We ran optB86b-vdW on ScCl3 (space group No. 148) and found that its V/N is 25 Å³/atom. Experiment gives it a volume of 26.11 Å³/atom (293 K, diffraction).

We ran r2SCAN on the (10-11) surface of ThAuSi (space group P-6m2) and found that its specific surface energy is 1.2 J/m^2.